Computed values

compound, symmetry, case, functional, remark, result, experiment
monoclinic VTaO5, "Pm, No. 6", using the TaNbO5 cell parameters, r2SCAN, -, hole mass (harmonic mean over directions) 2.690 m_e, -
NiAs-type CuSn, -, -0.5% [0001] uniaxial strain, PET-MAD-S 1.6 (machine-learned potential), -, lowest optical phonon at the zone centre (negative if imaginary) 102.0 cm⁻¹, -
PtSnZr2S8, -, 2D sheet, PW91, -, electron affinity 5.33 eV, -
Al6C3As2, R-3m, -, PBE+D3(BJ), -, density of states within about 0.4 eV of the Fermi level 0.134 states/eV per atom, -
monoclinic Ni7PdGe4Si4, "Pm, No. 6", -, BLYP, -, density of states within about 0.4 eV of the Fermi level 0.303 states/eV per atom, -
trigonal InLaTe3, "P3m1, No. 156", -, PBE+D3(BJ), -, electron effective mass 0.39 electron masses, -
orthorhombic ordered Ge0.125Si0.875, "Amm2, No. 38", -, CHGNet 0.3.0 (machine-learned potential), -, lowest optical phonon at the zone centre (negative if imaginary) 96.75 cm⁻¹, -
tetragonal Al2NiNb, "I-4m2, No. 119", +4.5% [110]/[001] shear strain, PBEsol, -, density of states within about 0.2 eV of the Fermi level 0.835 states/eV per atom; mean Fermi velocity 2.911 10⁵ m/s; energy relative to the unstrained cell 4.282 meV/atom; shear stress 2.192 GPa, -
tetragonal IrYKO4, "I4mm, No. 107", -, PBEsol, -, volume 13.0 Å³ per atom, -
rhombohedral ZrHf2S6, "R-3, No. 148", -1% (0001) biaxial strain, HSE06@PBE, -, calculated smallest direct gap 2.376 eV, -
L11 NiCu, R-3m, -, AM05, -, volume 10.7 Å³ per atom, -
NbCrAlC, P-6m2, -, MS2, -, density of states within about 0.2 eV of the Fermi level 0.537 states/eV per atom, -
B20 RuGe, P213, at 2 GPa, BLYP, doubtful: the gap is so narrow that the bands may be crossed or inverted, calculated band gap 0.07 eV, "RuGe (B20 cubic, P213) at ambient pressure: band gap 0.15 eV (ceramic, electrical resistivity)"
CuMo3, R-3m, -, EAM (force field), doubtful: it relaxed to a cell whose proportions differ from the given one's by over 8%, shear modulus (Hill average) 39.52 GPa; Young's modulus (Hill average) 106.7 GPa; elastic constant C11 186.7 GPa; elastic constant C12 90.90 GPa; elastic constant C13 76.61 GPa; elastic constant C33 206.8 GPa, -
monoclinic MgSiO3, "Cm, No. 8", -, PBEsol, -, electron effective mass 0.39 electron masses, -
rhombohedral Ga2Co15Eu2, "R-3m, No. 166", -, PBE+U, -, magnetic moment 0.43 μB per atom, -
trigonal Mo3Ta3C4, "P3m1, No. 156", +1.6% (0001) biaxial strain, PBE, -, volume 12.6 Å³ per atom, -
tetragonal WS3, "P4/ncc, No. 130", -, HSE06, -, calculated band gap 1.45 eV, -
B1 PbS, -, -, r2SCAN+rVV10, -, bulk modulus 61 GPa, "bulk modulus 62 GPa (cubic, 293 K, polycrystal average from single-crystal data)"
fcc Ni, -, -, LDA, -, density of states within about 0.2 eV of the Fermi level 1.625 states/eV per atom; mean Fermi velocity 2.919 10⁵ m/s; spin polarisation near the Fermi level -78.18 %; largest spin moment on one atom 0.611 μB, "ordered moment 0.62 μB (for Ni, neutron scattering)"
orthorhombic GaCo2Fe, "Cmmm, No. 65", +2% (001) biaxial strain, PBEsol, -, "density of states within about 0.2 eV of the Fermi level 0.372 states/eV per atom; spin polarisation near the Fermi level 21.18 %; largest spin moment on one atom 2.752 μB; energy relative to the unstrained cell 6.009 meV/atom; mean in-plane stress, positive in tension 4.565 GPa", -
ST12 C, -, -, HSE06@PBE, -, calculated smallest direct gap 6.861 eV, "C (diamond, Fd-3m): smallest direct gap 7.4 eV (single crystal, 300 K, type IIa, optical)"
ScGa2AlO6, R3, "+3% biaxial strain in the (0001) plane, other dimensions held", r2SCAN+rVV10, -, calculated smallest direct gap 3.647 eV, -
tetragonal ordered Zr0.5Hf0.5O2, "P-4m2, No. 115", -, PBEsol, doubtful: it includes the strain energy of another functional's geometry, formation energy -3.59 eV per atom, -